formula & symmetry & case & theory & remark & mean atomic volume [Å³ per atom] & measured \\
\hline
MgCd2S2Se & Imm2 & pressure: 1 GPa & DFT-r2SCAN & - & 25.2 & - \\
BSi2As & I-42d & - & optB86b-vdW & - & 16.4 & - \\
AgHg2GaS4 & I-42m & - & DFT-HSE06 & - & 23.8 & - \\
SiBr4 & I-42m & pressure: 1 GPa & rVV10 & - & 30.1 & SiBr4 (P21/c) at ambient pressure: volume = 33.91 Å³/atom (147 K, diffraction) \\
V3In & Pm-3n & - & DFT (LDA) & - & 14.3 & - \\
AlBNP & P3m1 & - & PET-MAD-S 1.6 (machine-learned potential) & - & 11.5 & - \\
Rb2AgRhH6 & P-3m1 & - & optB88-vdW & - & 16.3 & - \\
LiBiTe2 & R-3m & - & DFT-r2SCAN & - & 29.8 & - \\
W2Nb2SSe7 & P3m1 & - & GFN1-xTB (tight binding) & doubtful: it relaxed to a cell whose proportions differ from the given one's by over 8% & 18.1 & - \\
SnSiGe2 & P3m1 & (0001) in-plane biaxial strain of +2% & PET-OMat-S (machine-learned potential) & - & 26.8 & - \\
Hf3WN4 & Cmmm & - & r²SCAN+rVV10 & - & 11.1 & - \\
Pb3GeSi10 & R3m & - & DFT-PBEsol & - & 23.8 & - \\